With PET-OMat-S (machine-learned potential), we obtain for Mo2Ir3Co3 [Pm] a bulk modulus B0 of 270 GPa.
Calculations on Sn2ZrO4 [P42/mbc] with B3LYP yield a bulk modulus B0 of 57 GPa.
Calculations on MoMnAs [P4/nmm, #129] with PET-OMat-S (machine-learned potential) (remark: not the ground state) yield a bulk modulus B0 of 110 GPa.
Calculations on Ir₇Sn [Fm3̄m, #225] (in the unit cell of Pt₇Sn) with r²SCAN yield a bulk modulus B0 of 233 GPa.
With SevenNet-l3i5 (machine-learned potential), we obtain for PbAgTeF [P4/nmm] a bulk modulus B0 of 42 GPa.
Calculations on La₅SeP₄ [R3̄m, #166] with PET-MAD-S 1.6 (machine-learned potential) yield a bulk modulus B0 of 68 GPa.
With GGA-PBEsol, we obtain for Fe2CrMn [Fm-3m] a bulk modulus B0 of 248 GPa.
With r²SCAN, we obtain for Y3Co3Sn [Cmcm] a bulk modulus B0 of 78 GPa.
Calculations on Mo₂ZnN [P6₃/mmc, #194] with GGA-PBEsol yield a bulk modulus B0 of 236 GPa.
Calculations on Pb₄CdSe₃Te₂ [R3̄m, #166] with PET-OMat-S (machine-learned potential) yield a bulk modulus B0 of 45 GPa.
With rigid-ion Morse (force field), we obtain for BaSrAl4O8 [P-31m] a bulk modulus B0 of 97 GPa.
Calculations on Sr4Co5Pd3Sn2Ge6 [Fmm2] with MACE-MPA-0 (machine-learned potential) yield a bulk modulus B0 of 81 GPa.
With GGA-PBEsol, we obtain for Eu₂InBi₅ [I4/mmm, #139] (remark: not the ground state) a bulk modulus B0 of 50 GPa.
With r²SCAN, we obtain for Hf3V4N7 [C2/m] a bulk modulus B0 of 259 GPa.
Calculations on Ag₇Ge [Fm3̄m, #225] with PET-OMAD-S (machine-learned potential) yield a bulk modulus B0 of 110 GPa.
Calculations on GeTe [P6₃/mmc, #194] with PET-MAD-S 1.6 (machine-learned potential) yield a bulk modulus B0 of 48 GPa. In experiments on GeTe (R3m), the bulk modulus is 36.7 GPa (resonant ultrasound spectroscopy at room temperature).